First-principles data

[r²SCAN+rVV10] ZrPtGe (zirconium platinum germanide) in F-43m, cubic: volume = 19.4 Å3/atom [expt.: ZrPtGe (Pnma): volume = 16.91 Å³/atom (295 K, diffraction)]
[DFT (r2SCAN)] SbPO4 in P21/m: volume = 14.0 Å3/atom
[DFT (r2SCAN)] Ra2ScGaO5 (radium scandium gallium oxide) in P6_3/mmc, hexagonal: volume = 16.9 Å3/atom
[rev-vdW-DF2] Pb7PtI16 in P-1, no spin: volume = 41.6 Å3/atom
[DFT (PBE)] intermetallic Cs2Pt4CdZn in Pmma, orthorhombic: volume = 30.1 Å3/atom
[r²SCAN+rVV10] InHf2Te4 in R3m: volume = 30.0 Å3/atom
[r²SCAN+rVV10] antiperovskite La3InN: volume = 26.8 Å3/atom [expt.: volume = 26.96 Å³/atom (diffraction)]
[DFT (r2SCAN)] CoAcO3 in Pm-3m: volume = 11.8 Å3/atom
[DFT (r2SCAN)] intermetallic TiNbPt8 in R-3m, rhombohedral: volume = 15.4 Å3/atom
[r²SCAN+rVV10] Na2B3N3S in P321, trigonal: volume = 14.0 Å3/atom
[r²SCAN+rVV10] TaN (tantalum nitride) in P-62m, hexagonal: volume = 11.3 Å3/atom [expt.: volume = 11.34 Å³/atom (diffraction)]
[DFT (r2SCAN)] RbTa(BO3)2 in R-3, rhombohedral: volume = 13.2 Å3/atom